DFT results

compound; space group; system; measured; method; remark; result
Y-Au compound Y3Au2; P4/mbm; V_{Y} (q = 0) (14-fold site), 30-atom cell, Au-rich; -; r2SCAN meta-GGA; doubtful: it includes the strain energy of another functional's geometry; defect formation enthalpy ΔHf 0.13 eV
zinc-blende CdS; F-43m; -; volume 24.81 Å³/atom (diffraction); DFT (PBEsol); -; atomic volume 24.6 Å^3/atom
Ge9Si11P; Cm; middle pair; -; SCAN; doubtful: it includes the strain energy of another functional's geometry; E_int of the pair (< 0 for attraction) 0.006 eV
ScSbSe2Te; R3m; two-dimensional crystal, 1 layer; -; SCAN; doubtful; conduction band minimum below the vacuum level 3.98 eV
GaAl5P6 (gallium aluminum phosphide); Cm; V_{Al} (q = 0) (site 1 of 5), 36-atom cell; -; PBEsol+D3(BJ); doubtful: the moment doesn't fit the electron count, so bands are partly filled on this k-mesh; "net spin magnetic moment per cell 1.208 μ_B; maximum site-projected spin moment 0.203 μ_B"
Fe-Co-Ni-Pt compound Fe7Co5NiPt; Amm2; -; -; MACE-MPA-0 (machine-learned potential); -; atomic volume 12.1 Å^3/atom
Pb4SSeTe2; Pmm2; -; -; rev-vdW-DF2; doubtful: it includes the strain energy of another functional's geometry; ΔHf -0.50 eV atom⁻¹
Na2TeO; P31m; N_{O} (next to 3 Na and 1 Te), 16.7% N; -; DFT (PBE); doubtful: the moment doesn't fit the electron count, so bands are partly filled on this k-mesh; theoretical ε(lowest unoccupied) − ε(highest occupied) 0.000 eV